Simulation summary

Q: What does DFT (LDA) give for mercuric bromide in P4₂/nmc (biaxial ε_∥ = -2%, (001) plane) (remark: without LO-TO splitting)?
A: The top optical phonon is 177 cm-1.

Task: estimate the DFT-r2SCAN result for RbO₃Br in R3m (remark: without LO-TO splitting).
Answer: top optical phonon 793 cm-1

Task: estimate the DFT-PBEsol result for CuAl2O4 in Fd-3m (remark: not the ground state).
Answer: net moment 0.00 μB/atom

As measured, unstrained WMoS4 (alloy, P63/mmc) has a band gap of 1.4 eV (photoluminescence at ambient conditions).
Task: estimate the GW (G0W0 from LDA) result for WMoS4 in P-6m2 (+1.5% biaxial strain in the (0001) plane).
Answer: calculated band gap 1.15 eV

Q: What does PBE+U give for GdV₆Ge₄Si₂ in P6/mmm?
A: The energy of formation is -0.44 eV/atom.

Q: What does SevenNet-0 (machine-learned potential) give for CuSbF₄ in R3̄m?
A: The lowest optical phonon at the zone centre (negative if imaginary) is -131.3 cm⁻¹.

Q: What does GW (G0W0 from PBE) give for tetragonal lead titanate in P4mm (biaxial ε_∥ = -0.8%, (001) plane)?
A: The calculated band gap is 3.30 eV.

Task: estimate the DFT-PBE result for PbMnTe₂ in C2/m.
Answer: net moment 0.00 μB/atom

Q: What does PBEsol+D3(BJ)-ATM give for LiZrNbAg in Pmm2 (biaxial ε_∥ = -1%, (100) plane) (remark: doubtful)?
A: The energy relative to the unstrained cell is 1.912 meV/atom.

Task: estimate the rVV10 result for W₂Re in Fmmm.
Answer: density of states within about 0.2 eV of the Fermi level 0.729 states/eV per atom and mean Fermi velocity 6.749 10⁵ m/s

Task: estimate the PET-MAD-S 1.6 (machine-learned potential) result for MgScTe2I in I-4m2.
Answer: volume 35.0 Å³/atom

Task: estimate the DFT (LDA) result for GaLu3O6 in R3.
Answer: volume 12.0 Å³/atom

Task: estimate the DFT-r2SCAN result for SrSnCSe in R3m (at p = 2 GPa).
Answer: calculated band gap 0.00 eV

Task: estimate the DFT-r2SCAN result for ScTaO4 in I-4m2 (+1.5% uniaxial strain along [100]).
Answer: mean electron mass 0.51 m_e

Task: estimate the SevenNet-0 (machine-learned potential) result for InAlN2 in P3m1 (remark: without LO-TO splitting).
Answer: top optical phonon 748 cm-1

Q: What does DFT-PBEsol give for aluminum nitride (+2% strain along [0001], no Poisson relaxation)?
A: The hole mass (harmonic mean over directions) is 0.729 m_e, the energy relative to the unstrained cell is 4.599 meV/atom and the uniaxial stress, positive in tension is 7.135 GPa.